DFT results

With r2SCAN meta-GGA, we obtain for Al4As3Sb (space group Amm2) (on the lattice of Ga4As3Sb) a computed band-gap energy of 1.13 eV.
With DFT (PBE), we obtain for KLiMnS₂ (space group I4̄m2, #119) (remark: not the ground state) a maximum local spin moment of 4.086 μB.
With DFT (PBE), we obtain for Ti4Si3Ge (space group P2/m) a mean atomic volume of 15.1 Å3/atom.
Calculations on Bi₂ScAlO₆ (space group P4/mmm, #123) with DFT (PBEsol) yield a mean atomic volume of 11.7 Å3/atom.
With AM05, we obtain for ThCr2Si2-type LaCo₂P₂ (space group I4/mmm, #139) (no spin) a mean atomic volume of 15.3 Å3/atom.
Calculations on A15 V₃Al (spins ferromagnetic) with DFT (PBEsol) yield a D(E) averaged from about 0.2 eV below to about 0.2 eV above EF of 1.869 states/eV per atom, a near-EF spin polarization of 1.59 % and a maximum local spin moment of 0.117 μB.
With revPBE, we obtain for ordered Sn₀.₇₅Si₀.₂₅O₂ (space group Immm, #71) (remark: doubtful: it includes the strain energy of another functional's geometry) a heat of formation of -1.59 eV atom⁻¹.
With HSE06@PBE, we obtain for a sheet of SnS a computed min. direct gap of 2.451 eV.
Calculations on KLaGeO₄ (space group P4/nmm, #129) with r2SCAN meta-GGA yield a computed min. direct gap of 2.516 eV.
Calculations on HfMo₅CN₅ (space group P3m1, #156) with DFT (PBE) yield a D(E) averaged from about 0.4 eV below to about 0.4 eV above EF of 0.416 states/eV per atom.
With HSE06@PBE, we obtain for rutile-type ZrO2 (space group P42/mnm) (-2.4% biaxial strain in the (100) plane) a computed min. direct gap of 5.590 eV. Experiment gives unstrained ZrO2 (monoclinic, P21/c) a smallest direct gap of 5.3 eV (electron energy loss spectroscopy).
With DFT (PBE), we obtain for Fe₂Sb (space group P4/nmm, #129) (remark: not the ground state; doubtful) a mean atomic volume of 15.6 Å3/atom.
With DFT (PBE), we obtain for YV6Sn6 (space group P6/mmm) a unit cell dimension a of 5.508 angstrom and a cell length c of 9.259 angstrom. In the lab, it shows a = 5.527, c = 9.191 Å (single crystal, single-crystal X-ray diffraction).
With PW91, we obtain for MgGeN₂ (magnesium germanium nitride) (space group R3m, #160) a Hill shear modulus of 64.62 GPa, an E_Hill of 164.6 GPa, an elastic constant C11 of 223.9 GPa, an elastic constant C12 of 85.22 GPa, an elastic constant C13 of 48.57 GPa and an elastic constant C33 of 276.9 GPa.
Calculations on 1T-nickel ditelluride (space group P3̄m1, #164) (+1.5% biaxial strain in the (10-10) plane, other dimensions held) with r2SCAN+rVV10 yield a D(E) averaged from about 0.2 eV below to about 0.2 eV above EF of 0.512 states/eV per atom and an avg. Fermi velocity vF of 5.971 10⁵ m/s.
Calculations on rhombohedral lanthanum aluminum oxide (space group R3̄c, #167) with PBE+D3 (remark: doubtful: it includes the strain energy of another functional's geometry) yield a heat of formation of -3.43 eV atom⁻¹. In experiments on it, the formation enthalpy is -1801.6 kJ/mol (perovskite, 298 K).
With r2SCAN meta-GGA, we obtain for hcp Ru (space group P63/mmc) a Debye temperature ΘD from the average sound velocity of 573.6 K. When it is measured, the Debye temperature is 600 K (0 K).
With optB88-vdW, we obtain for In4SeS3 (space group P3m1) a harmonic average of the effective mass of holes over crystal directions of 0.193 mₑ.
With revPBE, we obtain for Pd2Ge (space group P63/mmc) (at 6 GPa) a computed band-gap energy of 0.00 eV.
With DFT (PBE), we obtain for zinc-blende beryllium sulphide (-3% uniaxial strain along [001]) a harmonic average of the effective mass of holes over crystal directions of 0.455 mₑ, an E(ε) − E(0) of 4.979 meV per atom and a uniaxial normal stress (compression negative) of -3.555 GPa.
Calculations on YSc₂Al₂N₅ (space group Cm, #8) with PET-OMAD-S+D3(BJ) (machine-learned potential) yield a Hill shear modulus of 141.4 GPa, an E_Hill of 344.5 GPa, a Hill-averaged Poisson ratio of 0.218, a polycrystalline P-wave velocity of 9.047 km/s, a shear sound speed (polycrystalline) of 5.434 km/s and a Debye temperature ΘD from the average sound velocity of 817.3 K.
With DFT-LDA, we obtain for B20 NiSi (space group P213) (+2% biaxial strain in the (001) plane) a mean atomic volume of 11.0 Å3/atom. In experiments on unstrained NiSi (Pnma), the volume is 12.09 Å³/atom (diffraction).
Calculations on GaAl₂PAs₂ (space group I4̄m2, #119) (+2% biaxial strain in the (001) plane) with PBE0@PBE yield a computed min. direct gap of 2.366 eV.
With rev-vdW-DF2, we obtain for Pb4Sb2S5Te2 (space group R-3m) (-2.4% uniaxial strain along [1-100]) (remark: doubtful: the gap is so narrow that the bands may be inverted) a conduction-band effective mass of 0.09 mₑ.
Calculations on CdZnCl₂Br₂ (space group Cm, #8) with r2SCAN+D3(BJ) yield a harmonic average of the effective mass of holes over crystal directions of 1.111 mₑ.
Calculations on ordered CdSe₀.₂₅Te₀.₇₅ (space group R3m, #160) (+1% biaxial strain in the (10-10) plane) with optB88-vdW yield an E(ε) − E(0) of 1.157 meV per atom and an average of the two in-plane principal stresses (tension taken as positive) of 0.526 GPa.
Calculations on Sr₂SnTiO₆ (space group P4/mmm, #123) with DFT (PBE) yield a mean atomic volume of 13.2 Å3/atom.
With r2SCAN meta-GGA, we obtain for cubic indium digermanate (+2% biaxial strain in the (001) plane, other dimensions held) an average of the two in-plane principal stresses (tension taken as positive) of 9.921 GPa.
Calculations on Ru₂IrNi (space group Pmm2, #25) (+1% uniaxial strain along [100]) with AM05 yield a D(E) averaged from about 0.2 eV below to about 0.2 eV above EF of 1.178 states/eV per atom and an avg. Fermi velocity vF of 3.113 10⁵ m/s.
With PET-OMat-S (machine-learned potential), we obtain for monoclinic LiYO2 (space group P21/c) (+1.2% biaxial strain in the (001) plane) a mean atomic volume of 13.3 Å3/atom. When unstrained LiYO2 (P21/c) is measured, the volume is 12.87 Å³/atom (diffraction).
Calculations on ordered Ga₀.₅Sc₀.₅N (space group P4/mmm, #123) with PET-MAD-S 1.6 (machine-learned potential) yield a heat of formation of -1.14 eV atom⁻¹.
Calculations on Pt₄Bi₇Sb (space group R3, #146) (+1.8% shear strain between [1-100] and [11-20]) with SevenNet-l3i5 (machine-learned potential) yield an E(ε) − E(0) of 0.359 meV per atom and a shear stress of 0.245 GPa.